Simulation summary

At the DFT-LDA level, Cd3N2 [C2/m] (on the lattice of Ca3N2) shows an electronic density of states near the Fermi level (within about 0.4 eV) of 0.228 states/eV per atom. According to PET-OMat-S (machine-learned potential), GaInHf4N2 [P-6m2] has a bulk modulus B0 of 147 GPa. According to MACE-MPA-0 (machine-learned potential), YLa3O6 [R-3] has a bulk modulus B0 of 84 GPa. At the AM05 level, orthorhombic CuLa2O4 shows an electronic density of states near the Fermi level (within about 0.4 eV) of 0.167 states/eV per atom. According to GW (G₀W₀@PBEsol), HgAg2SiS4 [Pmn2_1] (-4.5% biaxial strain in the (001) plane) has a theoretical direct gap Eg,dir of 1.276 eV and a median of the energy distribution of optical transitions of 6.071 eV. At the r²SCAN level, Cd2HgS2Te [P3m1] (on the lattice of HgZn2S2Te) shows an avg. NN distance rNN of 2.477 Å and a mean Cd-site bond distance (CN = 4) of 2.501 Å. According to r2SCAN-L, ZnPtY2 [P4/mmm] (on the lattice of Y2NiZn) has an electronic density of states near the Fermi level (within about 0.2 eV) of 0.584 states/eV per atom and a mean Fermi velocity ⟨vF⟩ of 4.508 10⁵ m/s. At the r2SCAN-L level, TiWSr2O6 [C2/m] (-2.4% uniaxial strain along [100]) shows an electronic density of states near the Fermi level (within about 0.2 eV) of 0.287 states/eV per atom. At the vdW-DF-C09 level, ordered Mg0.25Cd0.75Se [R3m] shows an average volume per atom of 28 Å3/atom. According to vdW-DF-cx, BaPbHf2O6 [Pmm2] (+4.5% shear strain between [001] and [010]) has a me* of 0.93 m_0. At the MVS level, IrCr2BiO8 [Cmmm] (remark: doubtful) shows an electronic density of states near the Fermi level (within about 0.4 eV) of 0.225 states/eV per atom, a spin polarisation of the electronic states near the Fermi level of 88.84 % and a maximum site-projected spin moment of 2.679 Bohr magnetons. In the lab, unstrained SnCo2Ti (Fm-3m) shows an ordered moment of 1.03 μB (for Co, Moment per Co). At the DFT-LDA level, full-Heusler SnCo2Ti (+1.5% biaxial strain in the (110) plane) shows an electronic density of states near the Fermi level (within about 0.2 eV) of 0.900 states/eV per atom, a mean Fermi velocity ⟨vF⟩ of 1.876 10⁵ m/s, a spin polarisation of the electronic states near the Fermi level of -15.90 % and a maximum site-projected spin moment of 0.758 Bohr magnetons. According to GAM, PdRu3Sc4 [P4/mmm] has an average volume per atom of 17 Å3/atom. According to SevenNet-l3i5 (machine-learned potential), Cu3PbO2Se2 [Fmm2] has a formation energy per atom of -0.4 eV per atom. According to GAM, PtLaCd2 [Cmcm] (remark: doubtful: it includes the strain energy of another functional's geometry) has a formation energy per atom of -0.4 eV per atom. At the DFT-LDA level, PbGe14Si [P3m1] (at 3 GPa) shows an electronic density of states near the Fermi level (within about 0.4 eV) of 0.104 states/eV per atom.